First-principles data

Task: estimate the LDA result for rock-salt lead monoselenide (space group Fm-3m, No. 225) (remark: doubtful: the gap is so narrow that the bands may be crossed or inverted).
Answer: calculated band-gap energy 0.02 eV
As measured, it has a band gap of 0.27 eV (powder, diffuse reflectance).

Q: What does HSE06@PBE give for Ga3AlN4 (space group P3m1) (-0.5% biaxial strain in the (0001) plane)?
A: The calculated band-gap energy is 3.87 eV.
As measured, Al0.25Ga0.75N (alloy, amorphous) has an optical gap of 4.1 eV (film, from transmission cutoff near 300 nm, UV-visible transmission).

Task: estimate the HSE06@PBE result for ordered Sn0.5Si0.5O2 (space group C2221, No. 20) (ε = +2.4% along [100], all other strain components zero).
Answer: calculated band-gap energy 4.72 eV

Q: What does PBEsol give for chromium orthoniobate (CrNbO4) (space group Cmcm, No. 63) (constrained to the CrVO4 lattice)?
A: The calculated band-gap energy is 0.72 eV.
In experiments on unstrained CrNbO4 (alloy, P42/mnm), the band gap is 2.39 eV (UV-vis diffuse reflectance).